Formula, Space group, System, Functional, Remark, Result, measured
Cd2ZnSSe2, Cmc21, -1.2% strain applied along the [100] axis, DFT (PBEsol), -, "hole conductivity effective mass (directional harmonic mean) 0.227 m_0; E_strain 0.712 meV atom⁻¹; σ (uniaxial, tension positive) -0.680 GPa", -
Eu3Sn2Se2Te3, C2/m, -, MACE-MPA-0 (machine-learned potential), -, average volume per atom 32.2 Å³ per atom, -
Sb2AsS2, C2/m, -, DFT (LDA), -, average volume per atom 22.9 Å³ per atom, volume = 24.04 Å³/atom (diffraction)
CrPtPd6, P4/mmm, -, optB86b-vdW, -, net magnetic moment μ 0.27 μB per atom, -
Ba2CdBi2, Cmc21, -, DFT (r2SCAN), -, calculated direct band gap 0.326 eV, -
In5AlP3Sb3, Amm2, +0.8% strain applied along the [010] axis, DFT (r2SCAN), -, calculated energy gap 0.00 eV, -
6H-ZnS, P63mc, "+3% uniaxial strain along [11-20], other dimensions held", hybrid DFT (HSE06), -, mean nearest-neighbour distance 2.362 Å; shortest S–neighbor distance in the first coordination shell 2.361 Å; maximum first-shell bond length around sulfur 2.377 Å, -
AgC2N3, Cmcm, +2% uniaxial strain along [001], LAK, -, average electron effective mass 0.43 m_0, -
Hf4Si2CP, P-3m1, -, SOGGA, -, formation energy per atom -0.88 eV atom⁻¹, -
UCoP2, I4/mmm, -, PET-OMat-S (machine-learned potential), -, minimum optical phonon frequency ω_min at the Γ point (imaginary modes negative) 89.04 1/cm, -
Sn6Ge3Si5, R3m, -, DFT (r2SCAN), -, unit-cell edge length a 4.223 Å; length of lattice vector c 72.79 Å; density 4.745 g/cm3; mean nearest-neighbour distance 2.528 Å, -
ZrSi5C6, P-4m2, -, PET-MAD-S 1.6 (machine-learned potential), -, formation energy per atom -0.22 eV atom⁻¹, -
ZrAu2Al, P63/mmc, -, hybrid DFT (HSE06), -, calculated energy gap 0.00 eV, -
Zr2HgAl, P4/mmm, -, DFT (PBEsol), -, minimum optical phonon frequency ω_min at the Γ point (imaginary modes negative) 85.89 1/cm, -
La2NiVO6, R-3, at p = 3 GPa, r²SCAN+rVV10, -, maximum site-projected spin moment 1.635 Bohr magnetons, -
Cu4Si, I4/m, -, OFR2, doubtful: it includes the strain energy of another functional's geometry, formation energy per atom -0.05 eV atom⁻¹, -
LaZn2SbAs, P4/nmm, -, r²SCAN+SOC, -, calculated energy gap 0.00 eV, -
PbFI, -, two-dimensional crystal, N12-SX, -, electron affinity χ 3.75 eV, -
Pb2As2S3Po2, P-3m1, -, hybrid DFT (HSE06), -, calculated energy gap 0.41 eV, -
C14H14B2N2O12Pt, P-1, at p = 6 GPa, HSE06+D3(BJ), -, calculated direct band gap 2.497 eV, -
Sr4MgS5, I4/mmm, -, DFT (PBEsol), without LO-TO splitting, top zone-centre optical mode 341 1/cm, -
NaCdCl3, R-3, constrained to the NaCdBr3 lattice, DFT (PBEsol), -, compression modulus 10 GPa, -
Ti3TaCo4Cu4, Pmm2, -, MACE-MPA-0 (machine-learned potential), without LO-TO splitting, top zone-centre optical mode 283 1/cm, -
Mg2Y2Pt3, R-3m, -, OFR2, doubtful: it includes the strain energy of another functional's geometry, formation energy per atom -0.96 eV atom⁻¹, -